Simulation summary

## Cr2Ti5N7 [C2/m, #12], C2/m atomic arrangement with 33% mixed pairs
r²SCAN results
remark: doubtful: it includes the strain energy of another functional's geometry
E_f: -1.60 eV per atom

## HfZrSiO6 [P222_1, #17], P2221 atomic arrangement with 100% mixed pairs
MACE-MPA-0 (machine-learned potential) results
E_f: -3.17 eV per atom

## La5Sb3 [P6_3/mcm, #193]
RPBE results
remark: doubtful: it includes the strain energy of another functional's geometry
E_f: -0.99 eV per atom
experiment: formation enthalpy = -853.7 kJ/mol, or -1.106 eV/atom (300 K, direct-reaction isoperibol calorimetry)

## TaLiO3 [Cmcm, #63]
PBE results
E_f: -2.54 eV per atom
experiment: TaLiO3 (hexagonal, R3c): formation enthalpy = -1419.2 kJ/mol, or -2.9418 eV/atom (298 K)

## BiSbSeTe2 [C2/m, #12], C2/m atomic arrangement with 56% mixed pairs
LAK results
remark: doubtful: it includes the strain energy of another functional's geometry
E_f: -0.11 eV per atom

## ZnPtCd2 [P4/mmm, #123]
RPBE results
remark: doubtful: it includes the strain energy of another functional's geometry
E_f: -0.10 eV per atom

## beta-Si3N4 [P63/m], started as P63
vdW-DF-cx results
remark: doubtful: it includes the strain energy of another functional's geometry
E_f: -1.35 eV per atom
experiment: formation enthalpy = -828 kJ/mol (powder, 298.15 K, fluorine combustion calorimetry)

## rhombohedral NbKO3
LDA results
E_f: -3.01 eV per atom
experiment: NbKO3 (orthorhombic perovskite, Amm2): formation enthalpy = -1336 kJ/mol (powder, 298 K, oxide melt solution calorimetry with thermochemical cycle)

## B20 CoSi [P2_13, #198]
SevenNet-0 (machine-learned potential) results
E_f: -0.63 eV per atom
experiment: formation enthalpy = -0.52 eV/atom (FeSi type)

## Ga2CS [P3m1, #156]
LDA results
E_f: -0.11 eV per atom

## TaSiC2 [Pm, #6]
r²SCAN results
E_f: -0.03 eV per atom

## WMgCd2O6 [I4/m, #87]
r²SCAN results
E_f: -2.02 eV per atom

## Zn4PdPtLi2 [R-3m, #166]
r2SCAN+rVV10 results
remark: doubtful: it includes the strain energy of another functional's geometry
E_f: -0.51 eV per atom

## SnSi2 [Cm, #8]
PBEsol results
E_f: 0.13 eV per atom

## AlOsBa2S6 [Fm-3m, #225]
PBEsol results
E_f: -1.04 eV per atom

## Al2ScLaO6 [P-3m1, #164]
PBEsol results
E_f: -3.15 eV per atom